{"compound": "rhombohedral Sb2Te3", "space_group": "R-3m, #166", "system": "biaxial ε∥ = +2%, (0001) plane", "method": "PBE+D3(BJ)", "theoretical bandgap energy [eV]": 0.00, "experimental value": "unstrained Sb2Te3 (rhombohedral, R-3m): band gap 0.3 eV"}
{"compound": "trigonal InGa2N3", "space_group": "P3m1, #156", "system": "uniaxial strain ε = -2.4% along [1-100]", "method": "PBEsol", "atomic volume [A^3/atom]": 12.6}
{"compound": "hexagonal NiTe", "system": "uniaxial strain ε = -1% along [0001]", "method": "LDA", "lowest optical phonon frequency at Γ (imaginary shown as negative) [cm⁻¹]": 104.1}
{"compound": "wurtzite AlN", "space_group": "P63mc, #186", "method": "LDA", "atomic volume [A^3/atom]": 10.3, "experimental value": "volume 10.43 Å³/atom (diffraction)"}
{"compound": "NbTiO4", "space_group": "Cmmm", "method": "PBEsol", "density of electronic states g(E) within roughly 0.2 eV on either side of the Fermi level [states/eV per atom]": 0.592}
{"compound": "hexagonal ReWS4", "space_group": "P-6m2, #187", "method": "LDA", "theoretical bandgap energy [eV]": 0.00}
{"compound": "tetragonal Pt3Ag2Cu7", "space_group": "P-4m2, #115", "method": "EAM (force field)", "K0 [GPa]": 135}
{"compound": "MnAl2Te4", "space_group": "Fmm2", "system": "-2.4% biaxial strain in the (001) plane, other dimensions held", "method": "AM05+U", "magnetization M [μB/atom]": 0.00}
{"compound": "trigonal ordered CdS0.5Se0.5", "space_group": "P3m1, #156", "system": "biaxial ε∥ = +0.8%, (10-10) plane", "method": "LDA", "theoretical lowest direct bandgap [eV]": 0.276}
{"compound": "WVS4", "system": "sheet, +2.4% biaxial strain in its plane", "method": "r2SCAN", "remark": "without LO-TO splitting", "maximum zone-center phonon frequency (no LO-TO splitting) [cm⁻¹]": 402}
{"compound": "tetragonal ordered Sc0.5In0.5N", "space_group": "P4/mmm, #123", "system": "uniaxial strain ε = -0.5% along [100]", "method": "PBEsol", "remark": "without LO-TO splitting", "maximum zone-center phonon frequency (no LO-TO splitting) [cm⁻¹]": 505}
{"compound": "AlGa4PAs4", "space_group": "Cm", "method": "SevenNet-l3i5+D3(BJ) (machine-learned potential)", "ΔEf [eV atom⁻¹]": -0.36}
{"compound": "orthorhombic ScInAlN3", "space_group": "Imm2, #44", "system": "under uniaxial strain of +2.4% in the [001] direction, other dimensions fixed", "method": "AM05", "electron effective mass m* [m₀]": 0.51}
{"compound": "ordered WS1.5Se0.5", "system": "atomically thin sheet", "method": "PBEsol", "remark": "doubtful", "electron affinity [eV]": 3.51}
{"compound": "VFeSb", "space_group": "F-43m", "method": "MS2", "electron effective mass m* [m₀]": 0.62}
{"compound": "orthorhombic ordered Na0.25K0.75H", "space_group": "Pmmm, #47", "method": "PET-OMat-S (machine-learned potential)", "atomic volume [A^3/atom]": 20.9}
{"compound": "orthorhombic Sr2AuSbS4", "space_group": "Pmmm, #47", "system": "under 1.5 GPa", "method": "PET-OMat-S (machine-learned potential)", "atomic volume [A^3/atom]": 24.4}
{"compound": "B3 AlP", "system": "biaxial ε∥ = -0.8%, (110) plane", "method": "GLLB-SC", "theoretical bandgap energy [eV]": 2.69, "experimental value": "unstrained AlP (F-43m): band gap 2.45 eV (300 K)"}
{"compound": "orthorhombic ordered AlSb0.25As0.75", "space_group": "Pmm2, #25", "method": "PBEsol", "atomic volume [A^3/atom]": 24.4}
{"compound": "monoclinic Hf2Ti2CN3", "space_group": "Cm, #8", "system": "biaxial ε∥ = -0.8%, (001) plane", "method": "r2SCAN", "largest N–ligand distance in the first coordination shell [angstrom]": 2.243, "strain perpendicular to the (001) plane [%]": 0.473}
{"compound": "Cu2InAlO4", "space_group": "C2/m", "method": "PBE", "ΔEf [eV atom⁻¹]": -1.55}
{"compound": "trigonal CoCu2", "space_group": "P-3m1, #164", "method": "EAM (force field)", "atomic volume [A^3/atom]": 11.6}
{"compound": "cubic MgGd4Pt", "space_group": "F-43m, #216", "method": "PBE+U", "ΔEf [eV atom⁻¹]": -0.46}
{"compound": "In2GaAlS6", "space_group": "P-6m2", "system": "at 2 GPa", "method": "HSE06@PBE", "theoretical bandgap energy [eV]": 1.45}